Simulation summary

Compound, Space group, Case, measured, Theory, Remark, Result
NaLiMn3O6, C2, +1% uniaxial strain along [100], -, DFT-PBEsol, -, volume 10.5 Å³ per atom
rock salt LaTe, -, -, volume 33.32 Å³/atom (diffraction), MACE-MPA-0 (machine-learned potential), -, volume 34.1 Å³ per atom
Ti3Nb, Imm2, -2% biaxial strain in the (100) plane, -, DFT-PBE, -, lattice constant a 2.859 Å; lattice constant b 9.255 Å; lattice constant c 5.165 Å; density 5.748 g/cm³; mean distance to the nearest neighbour 2.711 Å; shortest distance from Ti to its first shell of neighbours 2.694 Å
Ta2VN3, P-3m1, at 1.5 GPa, -, DFT-PBE, -, density of states within about 0.2 eV of the Fermi level 0.572 states/eV per atom
ordered Si0.5Ge0.5, Pmma, +2.4% uniaxial strain along [001], "Si0.5Ge0.5 (diamond-type random alloy, Fd-3m): highest zone-centre phonon 490 cm⁻¹ (film, 300 K, Raman scattering)", GFN1-xTB (tight binding), without LO-TO splitting, highest zone-center phonon 423 cm⁻¹
NiCuAl, I4mm, -2% biaxial strain in the (100) plane, -, DFT-PBE, -, volume 12.2 Å³ per atom
ZrTi3O8, P2/m, -, -, rigid-ion Morse (force field), -, volume 11.0 Å³ per atom
SnGeSi2O8, Imm2, -, -, DFT-PBEsol, -, electron effective mass 0.30 electron masses